Calculated properties

BaSrZr2O6 (P4/mmm), +2% biaxial strain in the (001) plane / PBE / computed band gap Eg 3.14 eV
Mn3Co3AsP2 (P-62m) / PBE / a 5.911 Å / unit-cell parameter c 3.532 Å / volumetric mass density 7.435 g/cm³ / mean nearest-neighbour (NN) spacing 2.306 Å / smallest first-neighbour distance of arsenic 2.361 Å / longest center-to-vertex distance in the As coordination polyhedron 2.464 Å
Nd3Co3Ga (Cmcm) / PBE / heat of formation -0.22 eV per atom
Ag2ClF (P4/mmm) / SevenNet-l3i5 (machine-learned potential) (remark: without LO-TO splitting) / top zone-centre optical mode 212 cm^-1
NiPtCo2Fe4 (Amm2) / PBE / net magnetization 1.91 μ_B/atom
GaIn3N4 (Pm) / GFN1-xTB (tight binding) / incompressibility 82 GPa
Zr3TiS2Se6 (Pm) / PBE+D3(BJ) / DOS near EF (about ±0.4 eV) 0.174 states/eV per atom
NaBr2Cl (P4/mmm) / PBEsol / atomic volume 31.5 Å³/atom
Al3InN4 (Cm) / mBJ / electron effective mass 0.30 m_0
Zr2LaKO6 (Amm2), external pressure of 4 GPa / PBE / atomic volume 14.1 Å³/atom
Sr2ZrTiO6 (I4/m), +1.8% shear strain between [100] and [001] / PBEsol / total energy per atom referenced to zero strain 0.510 meV per atom / shearing stress (τ) 1.198 GPa
PbHfBa2O6 (P4/mmm) / AM05+U (remark: doubtful: the gap is so narrow that the bands may be inverted) / electron effective mass 0.16 m_0
Zr2PbSrO6 (Pmm2), biaxial ε∥ = -0.8%, (010) plane / LDA / computed band gap Eg 3.21 eV
zirconium nitride (P63/mmc), +3% (0001) biaxial strain, out-of-plane dimension fixed / optB88-vdW / DOS near EF (about ±0.2 eV) 0.260 states/eV per atom
AlSiGeTaO8 (I-4m2), biaxial ε∥ = +0.5%, (001) plane / r²SCAN / electron effective mass 1.11 m_0
SnSi5C6 (P3m1) / PBEsol / computed band gap Eg 0.64 eV
orthorhombic zinc silicon nitride / PBE / electron effective mass 0.33 m_0
Al4P3As (P-4m2), +0.75% biaxial strain in the (001) plane / PBE (remark: doubtful) / hole effective mass (harmonic mean over directions) 0.316 m_0
ZrSiC2 (R3m) / PBE / heat of formation -0.01 eV per atom
GeSi3C4 (Cm), +2% (001) biaxial strain, out-of-plane dimension fixed / PBE / DOS near EF (about ±0.2 eV) 0.161 states/eV per atom / total energy per atom referenced to zero strain 9.680 meV per atom / average in-plane normal stress (+ tensile, − compressive) 6.580 GPa
Ni2Pt2GeSi3 (Pm), biaxial ε∥ = -1.6%, (100) plane / PBE / computed band gap Eg 0.00 eV
fcc cobalt / RPBE / incompressibility 193 GPa; vs lab value: bulk modulus = 182 GPa (300 K)
CdZnO2 (Cm), -2% biaxial strain in the (001) plane / PBE / atomic volume 14.3 Å³/atom
MnCs2Te2 (Ibam), -1.5% strain applied along the [010] axis / LDA / net magnetization 1.00 μ_B/atom
MgZnSi2O6 (Cm) / MACE-MPA-0 (machine-learned potential) / atomic volume 10.1 Å³/atom
SiSn (P63mc), +1% (0001) biaxial strain, out-of-plane dimension fixed / PBE (remark: without LO-TO splitting) / top zone-centre optical mode 329 cm^-1
In3GaSb4 (Amm2), +3.6% axial strain along [010] at fixed cross-section / PBEsol / mean nearest-neighbour (NN) spacing 2.778 Å / smallest first-neighbour distance of antimony 2.733 Å / longest center-to-vertex distance in the Sb coordination polyhedron 2.884 Å
GaAl2P2Sb (Imm2) / PBE+D3(BJ) / electron effective mass 0.17 m_0
Zr2HfN3 (P-3m1), -3% (0001) biaxial strain, out-of-plane dimension fixed / RPBE / DOS near EF (about ±0.2 eV) 0.272 states/eV per atom
sulfur (P3221), -3% strain applied along the [1-100] axis / PBE+D3(BJ) / unit-cell parameter c 4.433 Å / volumetric mass density 2.305 g/cm³ / mean nearest-neighbour (NN) spacing 2.085 Å / smallest first-neighbour distance of sulfur 2.083 Å / longest center-to-vertex distance in the S coordination polyhedron 2.087 Å / mean transverse strain ε_trans 0.897 %; vs lab value: unstrained S (phase not stated): density = 2.1 g/cm³ (293 K, higher of two allotrope values)
lithium cobalt phosphate (Pnma) / PBE+U / computed k-mesh bandgap (can be wider than the actual bandgap, values under 0.1 eV given as 0) 3.01 eV
Nb2Zr2Pb2SrO12 (R-3m) / WC / computed band gap Eg 2.23 eV